Simulation summary

rVV10 gives monoclinic AgAu3TeSe in No. 8 a shear modulus (Hill average) of 11.26 GPa, a Young's modulus (Hill average) of 29.93 GPa, a highest zone-centre vibration of the computed cell of 199.2 cm⁻¹, an energy of mixing from Ag4TeSe and Au4TeSe in the P4mm structure of -15.24 meV/atom and a Poisson's ratio (Hill average) of 0.330.

MACE-MPA-0 (machine-learned potential) gives trigonal Fe7Al2 in No. 164 an elastic constant C44 of 70.48 GPa, a Poisson's ratio (Hill average) of 0.297, a longitudinal speed of sound in a polycrystal of 6.434 km/s, a transverse speed of sound in a polycrystal of 3.455 km/s and an elastic Debye temperature of 500.9 K.

HLE17 predicts that rhombohedral NaSnP in No. 160 has a hole mass (harmonic mean over directions) of 0.592 m_e.

PET-OMat-S (machine-learned potential) predicts that monoclinic NbTiGe2 in No. 10 has a volume of 16.7 Å³/atom.

MACE-MPA-0 (machine-learned potential) gives Al4TiGeO10 in Amm2 a lowest optical phonon at the zone centre (negative if imaginary) of 148.2 cm⁻¹.

r2SCAN gives cubic Mg3HgS4 in No. 215 (-0.75% uniaxial strain parallel to [001]) an energy relative to the unstrained cell of 0.129 meV/atom and a uniaxial stress, positive in tension of -0.223 GPa.

Measurements on LaZnAsO (tetragonal ZrCuSiAs-type, P4/nmm) find a band gap of 1.5 eV (quoted from earlier work). PBEsol+U gives rhombohedral LaZnAsO in No. 166 a calculated smallest direct gap of 0.887 eV.

OFR2 gives RuSi in P4/nmm (on the lattice of PtSi) a net moment of 0.24 μB/atom.

r2SCAN predicts that orthorhombic potassium telluride in No. 63 (remark: without LO-TO splitting) has a top optical phonon of 144 cm-1.

vdW-DF predicts that hexagonal Ba2Zn2SiSn in No. 187 (remark: without LO-TO splitting) has a top optical phonon of 214 cm-1.

PET-OMat-S (machine-learned potential) predicts that rhombohedral Ir4Ni in No. 166 (-2% equibiaxial strain in (0001)) has a lowest optical phonon at the zone centre (negative if imaginary) of 65.64 cm⁻¹.

HSE06 gives tetragonal Ti3Ru2Cu in No. 123 a density of states within about 0.2 eV of the Fermi level of 0.506 states/eV per atom.

MACE-MPA-0 (machine-learned potential) gives hexagonal HfZr2 in No. 187 a volume of 22.9 Å³/atom.

PBEsol predicts that orthorhombic Ba2Bi3 in No. 71 (+2% equibiaxial strain in (001)) (remark: without LO-TO splitting) has a top optical phonon of 103 cm-1.

HSE06 gives cubic W2MoRu in No. 225 (keeping the Nb2MoRu lattice) (remark: without LO-TO splitting) a top optical phonon of 215 cm-1.

HSE06 gives tetragonal Sn2PbSi5 in No. 111 (keeping the Sn2GeSi5 lattice) a calculated band gap of 0.50 eV.

HSE06 predicts that Ir2MnAl in P4/mmm has a volume of 13.9 Å³/atom.

PBEsol gives orthorhombic BaAg2SnS4 in No. 23 (-3.6% uniaxial strain parallel to [010]) (remark: without LO-TO splitting) a top optical phonon of 346 cm-1.

PET-MAD-S 1.6 (machine-learned potential) predicts that tetragonal AuPd4 in No. 139 has a volume of 15.6 Å³/atom.

r2SCAN+rVV10 predicts that Mn2PdGe in P4/mmm has an energy of formation of -0.32 eV/atom.

PET-OMat-S (machine-learned potential) gives Ti4TaCo3 in P4/mmm (+1.6% uniaxial strain along [110]) (remark: without LO-TO splitting) a top optical phonon of 301 cm-1.

HSE06 predicts that trigonal CsScCdCl6 in No. 149 (remark: doubtful) has a mean electron mass of 1.33 m_e.

PET-MAD-S 1.6 (machine-learned potential) gives Zr2GaAl3 in R-3m (remark: without LO-TO splitting) a top optical phonon of 465 cm-1.

HSE06+D3(BJ) predicts that orthorhombic RuNO2F6 in No. 65 (pressurized to 3 GPa) has a calculated band gap of 3.55 eV.